DFT results

compound & space group & case & functional & volume [Å³/atom] & experiment \\
\hline
K$_2$CuIrH$_6$ & P$\bar{3}$m1, #164 & under biaxial strain of +1% in the (0001) plane & vdW-DF-cx & 14.0 & - \\
SrBi$_2$O$_6$ & P$\bar{3}$1m, #162 & - & DFT-PBEsol & 16.0 & volume = 15.77 Å³/atom (diffraction) \\
scheelite-type lutetium orthovanadate & I4$_1$/a, #88 & - & HSE12s & 11.2 & LuVO4 (I41/amd): volume = 12.80 Å³/atom (298 K, diffraction) \\
MgSnN2 & P3m1 & - & DFT-PBEsol & 14.0 & - \\